Simulation summary

BiPO4 (space group #11); r²SCAN+D4; cell volume per atom 13.3 Å³/atom; vs lab value: volume = 13.44 Å³/atom (diffraction)
NbO2 (space group #194); r2SCAN meta-GGA (remark: the magnetic order is undecided); net spin moment 0.00 μ_B/atom
TlMgSc2 (space group #225); GGA-PBEsol; net spin moment 0.00 μ_B/atom
BiNaRb2F6 (space group #14); r2SCAN meta-GGA (remark: without LO-TO splitting); top zone-centre optical mode 461 1/cm
RaAsS3 (space group #14); r²SCAN+rVV10; net spin moment 0.00 μ_B/atom
TaNa2KO4 (space group #13); r2SCAN meta-GGA; cell volume per atom 14.2 Å³/atom
Rb2S5 (space group #5); r²SCAN+rVV10; computed band gap Eg 1.43 eV
ZrCoCl7 (space group #12); r²SCAN+rVV10; ΔEf -1.60 eV/atom